Computed values

Experimentally, MoO2 (P42/mnm) has a volume of 11.02 Å³/atom (diffraction). WC gives tetragonal molybdenum dioxide a V/N of 11.2 Å^3/atom. DFT-HSE06 gives Sr$_{2}$AgAuCu$_{2}$Si$_{4}$ [C222, #21] an E$_{f}$ of -0.35 eV per atom. DFT-PBEsol predicts that SbP$_{3}$ [R3, #146] has a V/N of 21.6 Å^3/atom. SevenNet-0+D3(BJ) (machine-learned potential) gives Cs$_{2}$Cd$_{2}$SSe$_{2}$ [C2/m, #12] (under biaxial strain of +2% in the (100) plane, other dimensions fixed) a ΔE vs. the undeformed cell of 3.662 meV/atom and a mean biaxial stress (tension positive) of 0.829 GPa. HSE06+D3 gives Mg$_{2}$CdI$_{6}$ [C2/m, #12] a calculated lowest direct bandgap of 3.686 eV. HSE06+D3(BJ) predicts that Al$_{5}$N$_{4}$ [R-3m, #166] has a V/N of 8.8 Å^3/atom. r2SCAN+rVV10 predicts that MnNi$_{4}$Ga$_{3}$ [R-3m, #166] has a V/N of 11.9 Å^3/atom. DFT-PBEsol gives Li$_{2}$B$_{2}$STe$_{2}$Se [C2, #5] a polycrystalline transverse sound velocity of 2.480 km/s and a Debye temperature (elastic) of 308.3 K. DFT-r2SCAN gives NiAs-type SnCu ((0001)-plane biaxial strain: +2%) a perpendicular strain ε$_{⊥}$ along the (0001) normal of -1.207 %. GFN1-xTB (tight binding) predicts that Ga$_{4}$As$_{2}$PSb [I-4, #82] has an incompressibility of 60 GPa. DFT-r2SCAN gives BaCa3Ge8 [R32] (-4.5% uniaxial strain along [0001]) (remark: without LO-TO splitting) a highest-frequency Γ mode without LO–TO splitting of 253 1/cm. r2SCAN+D4 predicts that CdZn$_{4}$SeTe$_{4}$ [R3m, #160] ((10-10)-plane biaxial strain: +2.4%) has a V/N of 29.1 Å^3/atom. Experimentally, YAg (Pm-3m) has a band gap of 0 eV (B2 (CsCl type), a metal, no gap). revTPSS predicts that YAg [Pm-3m, #221] has a calculated E$_{g}$ of 0.00 eV. HISS+SOC predicts that Sc2SSeH2 [P-3m1] has a calculated lowest direct bandgap of 2.115 eV. SevenNet-l3i5+D3(BJ) (machine-learned potential) predicts that MgGeTeO$_{6}$ [P312, #149] (remark: without LO-TO splitting) has a highest-frequency Γ mode without LO–TO splitting of 684 1/cm. DFT-PBEsol predicts that Pt$_{10}$GaSn [P-1, #2] has a longitudinal wave velocity of the polycrystalline aggregate of 4.091 km/s, a polycrystalline transverse sound velocity of 1.661 km/s and a Debye temperature (elastic) of 225.5 K.